Computed values

Fe2IrPd (P4/mmm), +1.6% biaxial strain in the (001) plane, other dimensions held
functional: PBE
remark: doubtful
energy relative to the unstrained cell: 8.486 meV/atom

CrOBr, 2D form
functional: optB86b-vdW
magnetic moment: 1.00 μB/atom

NiCuSn<sub>2</sub> (No. 164)
functional: PBEsol
density of states within about 0.4 eV of the Fermi level: 0.395 states/eV per atom

WMo3S8 (Pmm2), +1% biaxial strain in the (010) plane
functional: rev-vdW-DF2
energy relative to the unstrained cell: 3.016 meV/atom
mean in-plane stress, positive in tension: 2.675 GPa

ZnV<sub>2</sub>O<sub>6</sub> (No. 5), under 15 GPa
functional: HSE06+D3(BJ)
theoretical smallest direct gap: 3.533 eV
lab value: ZnV2O6 (C2/m) at ambient pressure: smallest direct gap = 2.6 eV (powder, diffuse reflectance)

GaP (R-3m), +0.75% biaxial strain in the (0001) plane
functional: r2SCAN
theoretical smallest direct gap: 1.474 eV
lab value: unstrained GaP (zincblende, F-43m): smallest direct gap = 2.8 eV (Γ15v to Γ1c)

In<sub>2</sub>GaAlS<sub>6</sub> (No. 187), under 2 GPa
functional: PET-OMat-S (machine-learned potential)
volume: 20.9 Å³/atom

RuCo<sub>5</sub>Cu (No. 187)
functional: SevenNet-l3i5 (machine-learned potential)
lowest optical phonon at the zone centre (negative if imaginary): 30.10 cm⁻¹

CoPdSi<sub>4</sub> (No. 123)
functional: PET-OMat-S (machine-learned potential)
elastic constant C44: 48.06 GPa

IrPt7 (Cmmm), -1.5% biaxial strain in the (001) plane
functional: RPBE
density of states within about 0.2 eV of the Fermi level: 1.614 states/eV per atom

ZrTi3Se8 (P-4m2), -1% biaxial strain in the (100) plane
functional: MACE-MPA-0 (machine-learned potential)
energy relative to the unstrained cell: 0.788 meV/atom
mean in-plane stress, positive in tension: -0.535 GPa

InCuSc<sub>2</sub>O<sub>4</sub> (No. 187)
functional: PBE
density: 4.946 g/cm³
mean distance to the nearest neighbour: 2.043 Å
lattice constant a: 3.218 Å
lattice constant c: 12.44 Å
mean distance from the Sc site to its 6 nearest neighbours: 2.132 Å